Computed values

formula; space group; case; method; remark; result; experimental value
Th₇B₂C₃; Pm; -; PBE; -; "density 10.73 g/cm³; energy above the convex hull of competing phases 8 meV atom⁻¹; cohesive energy 6.95 eV atom⁻¹; density of states at the Fermi energy 0.87 per eV per atom"; -
AgFeSe₂; Pmc2₁; -; r2SCAN; -; "max. atomic moment 3.44 μ_B; μ_0M_s 0.00 T; energy change from FM to the most stable non-FM ordering -436.8 meV per magnetic atom"; -
Gd4BiO4Cl; Cmmm; -; r2SCAN+rVV10; -; "max. atomic moment 6.85 μ_B; μ_0M_s 0.00 T; energy change from FM to the most stable non-FM ordering -7 meV per magnetic atom"; -
Ba3YBi2; P4/mmm; no spin; r2SCAN; -; ΔEf -0.91 eV atom⁻¹; -
Ca5(O2)4Cl2; C2; -; r2SCAN; -; cell volume per atom 15.6 Å³/atom; -
CoFeF6; Imma; -; r2SCAN+U; -; cell volume per atom 16.9 Å³/atom; -
ZrSCl; Pmmn; -; r2SCAN; -; "density 3.76 g/cm³; energy above the convex hull of competing phases 4 meV atom⁻¹; cohesive energy 5.27 eV atom⁻¹; density of states at the Fermi energy 0.39 per eV per atom"; -
HfNiAs; Pnma; -; r2SCAN; -; net magnetic moment μ 0.00 μB/atom; -
Li₂BaEuSb₂; P3̄m1; -; r2SCAN; -; "max. atomic moment 6.91 μ_B; μ_0M_s 0.47 T; absolute value of the spin polarization at EF 100 %; energy change from FM to the most stable non-FM ordering 2 meV per magnetic atom"; -
Tb₂Au₃Tl₁₁; P4/mmm; -; r2SCAN; -; "density 12.00 g/cm³; energy above the convex hull of competing phases 50 meV atom⁻¹; density of states at the Fermi energy 0.52 per eV per atom"; -
Mg₄MnTe₄S; I4̄; -; r2SCAN+rVV10; -; cell volume per atom 30.5 Å³/atom; -
LiBePS₄; I4̄; -; HSE06; -; computed direct band gap 4.10 eV; -
NaCaBiCl₆; Imm2; -; r2SCAN+rVV10; -; net magnetic moment μ 0.00 μB/atom; -
PtSeS; P3m1; -; HSE06; -; computed E_gap 0.54 eV; -
PbGeTe₂; R3m; -; r2SCAN; -; "density 7.10 g/cm³; cohesive energy 3.04 eV atom⁻¹"; -
CuGaF₆; P4₂nm; -; r2SCAN; -; computed direct band gap 2.00 eV; -
La8Ni4Br7; C2/m; -; r2SCAN; the magnetic order is undecided; "max. atomic moment 0.24 μ_B; μ_0M_s 0.00 T; absolute value of the spin polarization at EF 0.0 %; energy change from FM to the most stable non-FM ordering -4 meV per magnetic atom"; -
H₃PO₂; P2₁; -; r2SCAN+D4; -; ΔEf -1.04 eV atom⁻¹; H3PO2 (P21212): formation enthalpy = -144.5 kcal/mol (relative to white phosphorus)
Rb₂NaTlF₆; Fm3̄m; -; r2SCAN+rVV10; -; net magnetic moment μ 0.00 μB/atom; -
LaSbSiO₆; P312; -; QSGW; -; computed E_gap 7.84 eV; -
Mn₃Ti₃O₈; R3̄m; -; r2SCAN; -; "density 4.59 g/cm³; energy above the convex hull of competing phases 41 meV atom⁻¹; cohesive energy 6.01 eV atom⁻¹; density of states at the Fermi energy 0.21 per eV per atom"; -
Zr₃AlC₂ MAX phase; -; -; r2SCAN; -; "shear elastic modulus 113 GPa; elastic modulus (E) 272 GPa"; -
NpAs; Pm3̄m; -; PBE; -; ΔEf -0.55 eV atom⁻¹; -
LiRhB; Fddd; -; r2SCAN; -; cell volume per atom 12.0 Å³/atom; -
Y₂ScB₄N; R3̄m; -; PBE; -; net magnetic moment μ 0.00 μB/atom; -
ZnBe₅N₄; P3m1; compare: mixture; PBEsol against the same mixture; -; PBEsol decomposition energy ΔE_decomp (compound minus competing-phase mixture) 54 meV atom⁻¹; -
TaIrB; Pmma; -; PBE; -; ΔEf -0.63 eV atom⁻¹; -
CaBeF₄; I4₁/amd; -; r2SCAN; -; net magnetic moment μ 0.00 μB/atom; -
NH4Br; P4/nmm; -; PBE; -; cell volume per atom 12.7 Å³/atom; volume = 11.70 Å³/atom (diffraction)
KMnWBr₆; P222₁; -; r2SCAN+U+rVV10; -; "density 4.37 g/cm³; energy above the convex hull of competing phases 50 meV atom⁻¹"; -
Th₃Mn₂Co₂Si₄; I4mm; -; r2SCAN; -; net magnetic moment μ 0.25 μB/atom; -
SrBr2; C2/m; -; r2SCAN; -; ΔEf -2.40 eV atom⁻¹; SrBr2 (P4/n): formation enthalpy = -717.6 kJ/mol (298 K)